GaAl2B3P6 (P3m1) | r²SCAN | calculated minimum vertical band gap 1.062 eV
CdO, two-dimensional crystal, at the lattice parameters of SnO | HSE | calculated minimum vertical band gap 1.614 eV
LaScO3 (P3m1, No. 156) | HSEsol | calculated minimum vertical band gap 4.154 eV; vs expt.: LaScO3 (Pnma): band gap 6.0 eV (onset of optical conductivity)
YInAlN3 (P21, No. 4), +1.2% [100]/[010] shear strain | PBE0 | calculated minimum vertical band gap 4.056 eV